Within DFT-PBEsol, cubic ordered InSb$_{0.75}$P$_{0.25}$ (space group #215) is found to have a bulk modulus of 47 GPa.
Within MS2, cubic ZnLi$_2$Ge (space group #216) (remark: doubtful: it includes the strain energy of another functional's geometry) is found to have a formation energy of -0.3 eV per atom.
Within DFT-HSE06, zincblende Si$_{0.5}$Ge$_{0.5}$ is found to have a calculated smallest direct gap of 2.639 eV.
trigonal Cd$_2$SrP$_2$ (space group #164) (keeping the CaCd$_2$P$_2$ lattice) was studied in HSE06@PBE, where its calculated smallest direct gap equals 1.839 eV. When Cd2SrP2 (P-3m1) is measured, the band gap is 1.29 eV (a direct gap, at 298 K, by photoluminescence, on a powder).
tetragonal ordered Cd$_{0.5}$Zn$_{0.5}$S (space group #115) (+1.2% (001) biaxial strain) was studied in DFT-PBEsol, where its calculated smallest direct gap equals 1.366 eV.
Within DFT-PBE, fluorite-type GeO$_2$ is found to have an energy relative to the rutile structure of 668.7 meV/atom.
Within PET-OMAD-S (machine-learned potential), tetragonal Al$_3$PAs$_2$ (space group #119) is found to have a formation energy of -0.5 eV per atom.
trigonal MoHfCN (space group #156) was studied in DFT-PBEsol, where its elastic Debye temperature equals 589.9 K.